1. Pd3Pt3GeSi2 [P-6]: DFT-r2SCAN volume per atom 14.7 Å³/atom
2. NaCrTiS4 [Cm], at 10 GPa: DFT-r2SCAN volume per atom 16.9 Å³/atom
3. NaCO3 [R-3c]: DFT-HSE06 volume per atom 13.0 Å³/atom
4. Ti2Ru3Ga [P4/mmm]: DFT-PBEsol volume per atom 13.9 Å³/atom
5. La3RhAl3Ge2 [P-62m]: DFT-r2SCAN volume per atom 22.6 Å³/atom
6. La6Te4SO [C2/m]: MACE-MPA-0 (machine-learned potential) volume per atom 29.2 Å³/atom
7. Cu4Zr2Se3S3 [Cm], -4.5% biaxial strain in the (001) plane: PET-MAD-S 1.6 (machine-learned potential) volume per atom 19.2 Å³/atom
8. ordered ZnS0.25Se0.25Te0.5 [Cm]: PET-OMat-S (machine-learned potential) volume per atom 25.7 Å³/atom
9. Y2AsN [P4/mmm]: HSE12 volume per atom 19.8 Å³/atom
10. TiAuGa2 [P4/mmm]: DFT-PBEsol volume per atom 15.6 Å³/atom
11. SrO [P42/mnm]: DFT-r2SCAN volume per atom 22.6 Å³/atom [observed: SrO (Fm-3m): volume = 17.18 Å³/atom (diffraction)]
12. HgO [R3m]: DFT-HSE06 volume per atom 17.5 Å³/atom [observed: HgO (Imm2): volume = 16.13 Å³/atom (diffraction)]
13. Al6SbAsTe4 [C2/m]: DFT-HSE06 volume per atom 23.1 Å³/atom
14. TiIrRhIn [I-4m2]: MACE-MPA-0 (machine-learned potential) volume per atom 15.9 Å³/atom
15. MgTiZnGa [Pmmm]: DFT-PBEsol volume per atom 15.7 Å³/atom
16. CdPt5As [P4/mmm]: optB86b-vdW volume per atom 16.5 Å³/atom